- Li2AgZn (P4/mmm), at 6 GPa: PET-OMat-S (machine-learned potential) average volume per atom 14 A^3/atom
- IrGaAl2 (No. 63): HISS average volume per atom 15 A^3/atom
- beta-MnB, (100) in-plane biaxial strain of -2%: GGA-PBEsol average volume per atom 8 A^3/atom [experiment: unstrained MnB (Pnma): volume = 8.59 Å³/atom (300 K, diffraction)]
- Sn2SiN4 (No. 11): PET-MAD-S 1.6 (machine-learned potential) average volume per atom 14 A^3/atom
- ScNiF6 (No. 148): HSE average volume per atom 14 A^3/atom
- CaLuSeS (No. 160): r²SCAN+SOC average volume per atom 22 A^3/atom
- Ba3Bi2 (No. 164): PBEsol+D3(BJ) average volume per atom 42 A^3/atom
- HfSi2GeO8 (No. 35), under 3 GPa: PET-OMAD-S (machine-learned potential) average volume per atom 9 A^3/atom
- Li2Ga2S3Se (No. 5): PET-OMat-S+D3(BJ) (machine-learned potential) average volume per atom 20 A^3/atom
- LaY3Pd4O10 (No. 6), (001) in-plane biaxial strain of +1.2%: PET-MAD-S 1.6 (machine-learned potential) average volume per atom 13 A^3/atom
- Mg2ZrRh4Ge (No. 123): DFT-LDA average volume per atom 15 A^3/atom
- B4P3Sb (No. 38), +1.5% uniaxial deformation along [100]: GFN1-xTB (tight binding) average volume per atom 13 A^3/atom